At the r2SCAN+rVV10 level, KCo2N2 [I4/mcm] shows a V/N of 16 Å^3/atom.
At the DFT (PBEsol) level, La3CoGa10 [#71] shows a V/N of 20 Å^3/atom.
According to r2SCAN meta-GGA, Ti4ZnO2 [Cmcm] has a V/N of 12 Å^3/atom.
At the r2SCAN meta-GGA level, gallium tantalate [#65] (spin polarization neglected) shows a V/N of 11 Å^3/atom.
According to r2SCAN meta-GGA, BaPdIn6 [#123] has a V/N of 27 Å^3/atom.
At the r2SCAN+rVV10 level, ordered Hg0.5Zn0.5PbSb2 [#82] shows a V/N of 34 Å^3/atom.
At the r2SCAN meta-GGA level, Mg2AgAlPo4 [#121] shows a V/N of 35 Å^3/atom.
As measured, PbVO3 (P4mm) has a volume of 13.53 Å³/atom (300 K, diffraction). According to r2SCAN meta-GGA, tetragonal PbVO3 has a V/N of 14 Å^3/atom.
According to optB86b-vdW, Sb2Se [P-3m1] has a V/N of 29 Å^3/atom.
At the optB86b-vdW level, aluminum monosulfide [#194] shows a V/N of 22 Å^3/atom.
At the r2SCAN meta-GGA level, Fe3GaSi2 [#191] shows a V/N of 14 Å^3/atom.
According to r2SCAN+rVV10, Cs2PSe5 [P-1] has a V/N of 35 Å^3/atom.
At the r2SCAN meta-GGA level, Ni3Rh5 [#65] shows a V/N of 13 Å^3/atom.
According to r2SCAN+rVV10, La3NiAu3 [Imm2] has a V/N of 25 Å^3/atom.
According to DFT (PBEsol), Ba2NiGa [R3m] has a V/N of 34 Å^3/atom.
Experimentally, MgTe (P63mc) has a volume of 33.00 Å³/atom (diffraction). At the HSEsol level, wurtzite magnesium telluride shows a V/N of 33 Å^3/atom.
In the lab, Na2WO4 (Fd-3m) shows a volume of 13.59 Å³/atom (298 K, diffraction). At the r2SCAN meta-GGA level, spinel disodium tungstate shows a V/N of 13 Å^3/atom.
According to r2SCAN meta-GGA, TiCuSi [#62] has a V/N of 14 Å^3/atom.
According to r2SCAN meta-GGA, Ti2GeH [#194] has a V/N of 13 Å^3/atom.
At the r2SCAN meta-GGA level, Tl2GeO3 [#36] shows a V/N of 19 Å^3/atom.
In the lab, NdMnO3 (Pnma) shows a volume of 11.95 Å³/atom (diffraction). According to r2SCAN+U, NdMnO3 [Pnma] has a V/N of 12 Å^3/atom.
At the r2SCAN+D4 level, iodine oxide trifluoride [#19] shows a V/N of 15 Å^3/atom.
At the r2SCAN meta-GGA level, AgScSe2 [#156] shows a V/N of 24 Å^3/atom.
According to r2SCAN meta-GGA, Fe5Co6Al [#164] has a V/N of 11 Å^3/atom.